Lattice constant a, by material and method

β-Sc: measured: 3.752 Å (β, bcc, 1623 K) | calculated: DFT-PBEsol 3.627 Å; DFT-PBE 3.674 Å
ThCr2Si2-type SrPd2Sb2 (I4/mmm): measured: 4.588 Å (high-temperature form, ThCr2Si2 type) | calculated: DFT-r2SCAN 4.649 Å; DFT-PBEsol 4.614 Å
Ge3N4 (P31c): measured: 8.202 Å (α); 8.196 Å (α) | calculated: DFT-HSE06 8.209 Å; DFT (LDA) 8.172 Å; DFT-PBE 8.303 Å
Bi4GeTe7 (P-3m1): measured: 4.356 Å (powder X-ray diffraction); 4.36 Å (powder XRD) | calculated: PBE0 4.36 Å; DFT-r2SCAN 4.383 Å; DFT (LDA) 4.311 Å
SrCuBi (P63/mmc): measured: 4.62 Å (single crystal, single-crystal X-ray photographs) | calculated: DFT-r2SCAN 4.631 Å
84R-SiC: measured: 3.073 Å (75R); 3.08 Å (87R); 3.079 Å (75R, hexagonal axes) | calculated: DFT-HSE06 3.073 Å
HoRu2Si2 (I4/mmm): measured: 4.148 Å (diffraction) | calculated: DFT-PBEsol 4.14 Å
H4NBr (P-43m): measured: 4 Å (diffraction) | calculated: DFT-r2SCAN 4.01 Å; DFT-PBEsol 3.959 Å